First-principles data

GaAl₄As₄Sb in Imm2, orthorhombic, +0.75% (001) biaxial strain / SCAN+rVV10 / theoretical smallest direct gap: 1.151 eV
platinum(IV) sulfide (PtS₂) in R3̄m, rhombohedral, at 8 GPa / HSE06+D3 / theoretical smallest direct gap: 1.827 eV
B1 yttrium mononitride, -1.5% biaxial strain in (111), no Poisson relaxation / evGW0@r2SCAN / theoretical smallest direct gap: 1.217 eV [lab value: unstrained YN (Fm-3m): smallest direct gap 1.45 eV (powder, optical absorption edge)]
HfTiSSe₂Te in Pm, monoclinic, strained +2.25% in shear between [001] and [010] / HSE06+D3(BJ) (remark: doubtful: the cells may differ in a second way, such as a distortion that only some of them made, so their differences needn't come from the stated change) / theoretical smallest direct gap: 0.756 eV
scandium sesquisulfide (Sc₂S₃) in Fddd, orthorhombic, [001] axis strained uniaxially by -0.8% / LDA / theoretical smallest direct gap: 0.867 eV [lab value: unstrained Sc2S3 (Fddd): band gap 2.8 eV]
La₂AlLuO₆ in Pm, monoclinic, +2% [001] uniaxial strain, lateral dimensions fixed / r2SCAN / theoretical smallest direct gap: 3.947 eV
Y₃BiO₆ in R3̄, rhombohedral / r2SCAN / theoretical smallest direct gap: 3.171 eV
calcium telluride (CaTe) in Pm3̄m, cubic, at 1 GPa / r2SCAN50 / theoretical smallest direct gap: 2.431 eV